gamma-MnSe / DFT-HSE06 / computed least direct gap 3.33 eV [lab value: MnSe (P63mc): band gap 3.5 eV (nanostructure, optical gap)]
Fe₃Co (space group P4/mmm) / phonons alone in PBEsol, with the spins held in order, at 300 K / phonon-limited mean free path of electrons at 300 K 24.2 nm / phonon-limited resistivity at 300 K 5.39 μΩ cm
Rh₂As (space group Fm3̄m) / DFT-PBEsol / formation energy -0.46 eV/atom
YSc(BO3)2 (space group R-3) / DFT-r2SCAN / lattice thermal conductivity in its best direction at 300 K by the Boltzmann equation in r2SCAN 9.33 W/(m K)
BaFeN₂ (space group Cmce) / DFT-r2SCAN / bulk modulus 88 GPa
MgZrO3 (space group R3c) / Boltzmann equation in the hybrid HSE06 / share of the lattice thermal conductivity that is tunnelling between modes at 300 K by the Boltzmann equation in HSE06 3.72 % / ratio of the best direction's lattice thermal conductivity to the worst's at 300 K by the Boltzmann equation in HSE06 1.12 / lattice thermal conductivity in its worst direction at 300 K by the Boltzmann equation in HSE06 9.90 W/(m K) / mean width of the phonons, as a share of their frequency, at 300 K by the Boltzmann equation in HSE06 1.57 % / mean lattice thermal conductivity at 300 K by the Boltzmann equation in HSE06 10.31 W/(m K) / mean lattice thermal conductivity in HSE06 at 300 K in grains of 20 nm 3.87 W/(m K)
Mo2Be (space group I4/mcm), (001) surface / DFT-r2SCAN / surface energy 3.26 J/m2
YWN₂ (space group P1̄) / r2SCAN+rVV10 / magnetic moment 0.00 μB/atom
Li₈As₂Te (space group Immm) / DFT-r2SCAN / volume 16.5 Å³/atom
Fe10GaB3 (space group Fm-3m) / DFT-r2SCAN / largest atomic moment 2.57 μB / magnetisation 1.83 T / size of the spin polarisation at Fermi level 26 % / lead of parallel spins over the best other order 163 meV per magnetic atom
DyPaO₄ (space group P4/mmm) / DFT-HSE06 / lattice thermal conductivity in its best direction at 300 K by the Boltzmann equation in HSE06 11.04 W/(m K)
Na2Sr2Ag15 (space group R-3m), (01-15) surface / DFT-r2SCAN / surface energy 0.81 J/m2
Cd2ZnSe3 (space group Imm2) / HSEsol / magnetic moment 0.00 μB/atom
Mg₂HgZn₂Se₅ (space group Cmc2₁), temperature: 600, bands: hse06, carriers: holes, doping: 19 / perturbation theory (r2SCAN) / electronic permittivity, as AMSET was given it 5.9
ZnSc₂O₄ (space group Fd3̄m) / DFT-r2SCAN / lattice thermal conductivity in its best direction at 300 K by the Boltzmann equation in r2SCAN 15.31 W/(m K)
Tb₂SeS₂ (space group Immm) / DFT-r2SCAN / lattice thermal conductivity along a at 300 K by the Boltzmann equation in r2SCAN 7.49 W/(m K) / lattice thermal conductivity along b at 300 K by the Boltzmann equation in r2SCAN 7.01 W/(m K) / lattice thermal conductivity along c at 300 K by the Boltzmann equation in r2SCAN 4.05 W/(m K) / free path beyond which half of the heat is carried at 300 K by the Boltzmann equation in r2SCAN 70.3 nm / mean lattice thermal conductivity with one isotope of each element at 300 K by the Boltzmann equation in r2SCAN 6.23 W/(m K) / share of the heat-carrying phonons' scattering that is by four-phonon collisions at 300 K by the Boltzmann equation in r2SCAN 11.9 %
NaMg₂F₅ (space group Cmcm) / Boltzmann equation in r2SCAN / share of the lattice thermal conductivity that is tunnelling between modes at 300 K by the Boltzmann equation in r2SCAN 15.82 % / ratio of the best direction's lattice thermal conductivity to the worst's at 300 K by the Boltzmann equation in r2SCAN 1.53 / lattice thermal conductivity in its worst direction at 300 K by the Boltzmann equation in r2SCAN 3.82 W/(m K) / mean width of the phonons, as a share of their frequency, at 300 K by the Boltzmann equation in r2SCAN 3.51 % / mean lattice thermal conductivity in r2SCAN at 300 K 4.8 W/(m K)
Ag₂InBSe₄ (space group I4̄) / G₀W₀@r2SCAN, with spin-orbit coupling where it matters, at 300 K / density-of-states mass of the electrons by G0W0 0.13 mₑ
KAu₃In₄ (space group P4/mmm) / DFT-r2SCAN / bulk modulus 54 GPa
NpRu₆Al₅ (space group C2/m) / DFT-r2SCAN / bulk modulus 212 GPa
Mg₂CdO₃ (space group P3̄m1) / DFT-r2SCAN / density 5.49 g/cm³ / energy above competing phases 53 meV/atom / cohesive energy 4.52 eV/atom
1T-RhTe2 (space group P-3m1) / r2SCAN+D4 / volume 24.1 Å³/atom [lab value: RhTe2 (Pa-3): volume 22.27 Å³/atom (diffraction)]
Cd₄Te₃S (space group Pmm2) / r2SCAN+rVV10 / lattice thermal conductivity in its best direction at 300 K by the Boltzmann equation in r2SCAN 3.64 W/(m K)
Ga4GeBi2Te (space group I-42m) / r2SCAN+rVV10 / formation energy -0.09 eV/atom
Cd₂Sn₂Bi₃P (space group C2) / r2SCAN+rVV10 / formation energy 0.04 eV/atom
Ra₂Ta₂O₇ (space group Cmcm) / r2SCANh, of the electrons alone, at long wavelengths / birefringence 0.129 / refractive index 2.043
rock-salt BaS / DFT-HSE06 / magnetic moment 0.00 μB/atom
VW₇ (space group R3̄m) / the Boltzmann equation for a metal (r2SCAN, scaled by Ziman's formula, with PBEsol's spin-orbit correction) / phonon-limited resistivity at 77 K by Ziman's formula in r2SCAN, with any correction for spin-orbit coupling 0.74 μΩ cm
Th₄Si₃S (space group I4/mmm) / r2SCAN+rVV10 / spin polarisation of the current, negative for the minority spin 0.00 % / root-mean-square Fermi velocity 5.34 10⁵ m/s / lowest plasma frequency of any direction 2.94 eV / resistivity times mean free path 24.0 10⁻¹⁶ Ω m² / resistivity times mean free path, along the best axis 21.6 10⁻¹⁶ Ω m² / resistivity times mean free path, along the worst axis 30.7 10⁻¹⁶ Ω m²
chalcopyrite CuAlS₂ / Boltzmann equation in r2SCAN / share of the lattice thermal conductivity that is tunnelling between modes at 300 K by the Boltzmann equation in r2SCAN 1.82 % / ratio of the best direction's lattice thermal conductivity to the worst's at 300 K by the Boltzmann equation in r2SCAN 1.03 / lattice thermal conductivity in its worst direction at 300 K by the Boltzmann equation in r2SCAN 6.87 W/(m K) / mean width of the phonons, as a share of their frequency, at 300 K by the Boltzmann equation in r2SCAN 2.39 % / mean lattice thermal conductivity at 300 K by the Boltzmann equation in r2SCAN 7.01 W/(m K) / mean lattice thermal conductivity in r2SCAN at 300 K in grains of 20 nm 1.32 W/(m K)
BiCuS (space group Pnma) / DFT-r2SCAN / electron-phonon coupling λ with 0.1 holes per atom in r2SCAN 0.85 / logarithmic mean energy of the phonons that couple with 0.1 holes per atom in r2SCAN 3.7 meV / superconducting temperature by anisotropic theory with 0.1 holes per atom in r2SCAN 2.3 K / superconducting temperature with 0.1 holes per atom in r2SCAN 2.0 K
rock-salt ZrN (space group Fm3̄m) / r2SCAN, with independent particles / film's extinction coefficient k at 248 nm 0.71 / film's refractive index n at 248 nm 2.68